DFT results

Formula & Space group & Case & Functional & Remark & Theoretical band gap [eV] & measured \\
\hline
WP2 & Cmc21 & +2% biaxial strain in the (100) plane, other dimensions held & HSEsol+SOC & - & 0.00 & unstrained WP2 (Cmc21): band gap 0 eV (a metal, no gap) \\
N2O & Pnma & at 4 GPa & GW (G0W0@PBEsol) & - & 9.79 & - \\
PtAgCu$_2$ & I4/mmm & - & DFT-LDA & - & 0.00 & - \\
Ba$_2$CaH$_6$ & P-3m1 & - & DD-PBE0 & - & 3.69 & - \\
Sr$_4$SeS$_2$Te & Pmmm & - & r2SCAN meta-GGA & doubtful: two programs disagree under PBEsol & 2.47 & - \\
WMoSi$_2$C$_4$ & P3m1 & +1% [0001] uniaxial strain & HSE06 hybrid DFT & - & 0.00 & - \\
GeSnS$_3$Te & P3m1 & - & HSE06+D3(BJ) & - & 0.00 & - \\
Mg3CdTe4 & P-43m & - & WC & - & 1.90 & Mg3CdTe4 (alloy, F-43m): band gap 2.8 eV (film) \\
Rn & P6$_3$/mmc & P = 3 GPa & DFT-LDA & - & 4.32 & - \\
CaMgGe & P4/nmm & - & SCAN & - & 0.30 & - \\
Ba$_2$F$_5$ & Ibam & - & SOGGA & - & 0.00 & - \\
HfAuAl & P6$_3$/mmc & keeping the NbAuAl lattice & HSE06 hybrid DFT & - & 0.00 & - \\